Within PET-MAD-S 1.6+D3(BJ) (machine-learned potential), Li₂GeSe₃ (Imm2) (biaxial ε∥ = -1%, (001) plane) is found to have a volume per atom of 22.8 Å^3/atom. Mg3Zn2Se2Te3 (R3m) was studied in PET-MAD-S 1.6 (machine-learned potential), where its volume per atom equals 28.8 Å^3/atom. Within DFT-r2SCAN, intermetallic Y₂CuAgSn (Amm2) (at 4 gigapascals) is found to have a volume per atom of 21.4 Å^3/atom. chalcopyrite CuBSe₂ was studied in DFT-PBEsol, where its volume per atom equals 16.5 Å^3/atom. In experiments on AgSnF6 (P-1), the volume is 14.73 Å³/atom (diffraction). Within DFT-PBEsol, AgSnF6 (P-1) (remark: doubtful: two programs disagree under PBEsol) is found to have a volume per atom of 15.4 Å^3/atom. Mg2Zn3STe4 (R3m) was studied in DFT-r2SCAN, where its volume per atom equals 28.7 Å^3/atom. the potassium lanthanum titanium oxide KLaTi₂O₆ (C2/m) was studied in DFT-r2SCAN, where its volume per atom equals 16.9 Å^3/atom. Within N12, ordered Cd₀.₅Hg₀.₅Se₀.₅Te₀.₅ (Pm) is found to have a volume per atom of 32.0 Å^3/atom. Experiment gives Ba5P4 (Pnma) a volume of 32.10 Å³/atom (diffraction). the barium phosphide Ba₅P₄ (Cmce) was studied in MS-PBEl, where its volume per atom equals 33.4 Å^3/atom. Within DFT-HSE06, ordered In₀.₆Al₀.₄P₀.₆As₀.₄ (R3m) (at 3 gigapascals) is found to have a volume per atom of 23.6 Å^3/atom. Within DFT-HSE06, CsRb₂NbSe₃Te (Cm) (uniaxial strain ∥ [010]: +2%) is found to have a volume per atom of 41.0 Å^3/atom. Hf4GaSi (I422) was studied in WC, where its volume per atom equals 18.9 Å^3/atom. ordered Ga₀.₈In₀.₂Sb (Imm2) was studied in r²SCAN0, where its volume per atom equals 29.4 Å^3/atom. Experimentally, AlCu (C2/m) has a volume of 14.03 Å³/atom (diffraction). Within DFT-r2SCAN, AlCu (P6/mmm) is found to have a volume per atom of 14.9 Å^3/atom. Within DFT-HSE06, the potassium lanthanum niobium oxide KLa₂NbO₆ (C2/m) (biaxial ε∥ = -1.5%, (010) plane) is found to have a volume per atom of 15.4 Å^3/atom. Within DFT-PBEsol, the lanthanum nickel nitride LaNiN₂ (P4/mmm) is found to have a volume per atom of 12.7 Å^3/atom. the calcium yttrium silver telluride CaYAgTe₃ (Cmcm) was studied in BEEF-vdW, where its volume per atom equals 30.6 Å^3/atom. Within revTPSS, Na₂GeBr₃Cl (Amm2) is found to have a volume per atom of 28.2 Å^3/atom. the zirconium copper germanide ZrCuGe₂ (P4/nmm) was studied in DFT-r2SCAN, where its volume per atom equals 16.5 Å^3/atom. Hf4RhZn (P4/mmm) (+1% biaxial strain in the (001) plane) was studied in MACE-MPA-0 (machine-learned potential), where its volume per atom equals 19.3 Å^3/atom. the nickel silver germanide Ni₂AgGe (P4/mmm) was studied in r²SCAN+rVV10, where its volume per atom equals 12.8 Å^3/atom. Within DFT-HSE06, Tl₂GeS (I4̄2d) is found to have a volume per atom of 30.2 Å^3/atom. Within MACE-MPA-0 (machine-learned potential), the platinum palladium silicide PtPd₂Si₂ (P4/mbm) is found to have a volume per atom of 14.8 Å^3/atom. the francium gold sulfide FrAuS (Cmcm) was studied in PET-MAD-S 1.6+D3(BJ) (machine-learned potential) (remark: doubtful: it relaxed to a cell whose proportions differ from the given one's by over 8%), where its volume per atom equals 38.4 Å^3/atom. Within PET-OMAD-S (machine-learned potential), ordered Hg₀.₅Zn₀.₅Se₀.₅Te₀.₅ (I2₁2₁2₁) (at 8 gigapascals) is found to have a volume per atom of 24.9 Å^3/atom. Within DFT-HSE06, YMgAl4 (F-43m) is found to have a volume per atom of 19.6 Å^3/atom. Experiment gives MgAl2O4 (Fd-3m) a volume of 9.87 Å³/atom (diffraction). magnesium aluminium oxide spinel was studied in DFT-PBEsol, where its volume per atom equals 9.5 Å^3/atom. As measured, Cu2HgSnSe4 (I-42m) has a volume of 24.25 Å³/atom (diffraction). stannite-type Cu₂HgSnSe₄ was studied in optPBE-vdW, where its volume per atom equals 26.1 Å^3/atom. Within r²SCAN+SOC, the hafnium nickel germanide Hf₆NiGe₂ (P6̄2m) is found to have a volume per atom of 18.9 Å^3/atom. HfSnO4 (P21/m) was studied in PET-OMAD-S (machine-learned potential), where its volume per atom equals 11.4 Å^3/atom. KGeF₃ (P2₁/m) was studied in DFT-PBEsol, where its volume per atom equals 18.2 Å^3/atom. Zn₂OS (Pmmn) was studied in DFT (LDA), where its volume per atom equals 12.9 Å^3/atom.